DFT results

| crystal | symmetry | system | measured | method | result |
|---|---|---|---|---|---|
| C16 Zr2Ni | I4/mcm, no. 140 | - | C33 = 144.8 GPa (single crystal, 293 K), C44 = 23.99 GPa (single crystal, 293 K), C66 = 9.66 GPa (single crystal, 293 K) | DFT (LDA) | C33 187 GPa; C44 30.6 GPa; C66 11.3 GPa |
| cristobalite-like BPO4 | - | - | - | DFT-PBE | computed band gap Eg 7.28 eV |
| tetragonal KO2 | I4/mmm | - | - | PBE0 | computed band gap Eg 3.09 eV |
| TlAsSe2 | P21/c, no. 14 | - | - | r2SCANh | computed smallest direct gap 1.75 eV |
| Na3Sn2ClF6 | R-3c | - | - | HSEsol | computed smallest direct gap 4.38 eV |
| rock-salt VN | - | - | formation enthalpy = -217.5 kJ/mol (298 K) | DFT-PBEsol | heat of formation -1.17 eV atom⁻¹ |
| monticellite (CaMgSiO4) | Pnma, no. 62 | - | formation enthalpy = -3.3359 eV/atom (monticellite, 298 K) | rev-vdW-DF2 | heat of formation -3.12 eV atom⁻¹ |
| C1b MnNiSb | - | - | ordered moment = 3.85 μB (half-Heusler, for Mn, spin moment only, XMCD sum rules), ordered moment = 0.19 μB (for Ni, at 15 K, by polarised neutron scattering) | r2SCAN+rVV10 | Mn spin moment 3.85 μB; Ni spin moment 0.19 μB |
| kieserite-type FeSO4·H2O | - | - | - | r2SCAN+D4 | shear modulus (isotropic average) 25.5 GPa; isotropic Young's modulus 66.4 GPa; Poisson's ratio (polycrystalline average) 0.299; C11 131 GPa; C12 61.9 GPa; C13 37.2 GPa |
| aragonite-type SrCO3 | - | - | - | HSE06+D3 | computed smallest direct gap 6.51 eV |
| defect chalcopyrite HgGa2Se4 | I-4 | on the r2SCAN+rVV10 structure | band gap = 1.95 eV (defect chalcopyrite, 298 K) | DD-r2SCANH with spin-orbit coupling | computed band gap Eg 1.98 eV |
| perovskite BaZrS3 | Pnma, no. 62 | - | band gap = 1.73 eV (perovskite, direct, UV-Vis and photoluminescence) | HSE06+D3 | computed smallest direct gap 1.76 eV |
| rock-salt RbBr | Fm-3m, no. 225 | - | volume = 40.65 Å³/atom (diffraction) | optB86b-vdW | volume per atom 40.3 A^3/atom |
| Ba2YGaTe5 | Cmc21, no. 36 | - | band gap = 1.08 eV (powder, diffuse reflectance) | revTPSS | computed smallest direct gap 0.46 eV |
| rock-salt LiCl | - | - | bulk modulus = 29.8 GPa (rocksalt, 298 K, isothermal, from compiled compressibilities) | r2SCAN+D3 | bulk elastic modulus 37 GPa |
| Li2MoO3(TeO3) | P21/c, no. 14 | - | volume = 12.17 Å³/atom (293 K, diffraction) | revPBE | volume per atom 13.4 A^3/atom |
| BaV2O5(SeO3) | Pnma, no. 62 | - | volume = 14.02 Å³/atom (296 K, diffraction) | LAK | volume per atom 14.4 A^3/atom |
| MnSiO3 | P21/c | - | - | vdW-DF3-opt2 | Mn spin moment 4.05 μB |
| LiSn2As2 | R-3m | - | - | HSEsol | lattice parameter along the a axis 3.942 angstrom; lattice constant c 25.609 angstrom |
| cubic perovskite KNiF3 | - | - | band gap = 6.2 eV (cubic perovskite, approximate value) | PBE0 | computed band gap Eg 7.00 eV |
| Ba2YInSe5 | Cmc21, no. 36 | structure relaxed with r2SCAN+rVV10 | band gap = 2.31 eV (powder, diffuse reflectance) | G0W0 from PBE | computed band gap Eg 2.25 eV |
| Ta4AlC3 MAX phase | - | - | shear modulus = 132 GPa, Young's modulus = 324 GPa (β, 413 MAX phase), Poisson's ratio = 0.23 (β) | vdW-DF3-opt2 | shear modulus (isotropic average) 155 GPa; isotropic Young's modulus 384 GPa; Poisson's ratio (polycrystalline average) 0.237; C11 452 GPa; C12 153 GPa; C13 151 GPa |
| Ga2Sn2S5 | Pna21, no. 33 | based on the r2SCAN crystal structure | - | PBE0 | computed smallest direct gap 3.02 eV |
| Cs2Cd3Te4 | Ibam, no. 72 | structure relaxed with r2SCAN+rVV10 | band gap = 2.45 eV (direct) | LAK | computed smallest direct gap 2.36 eV |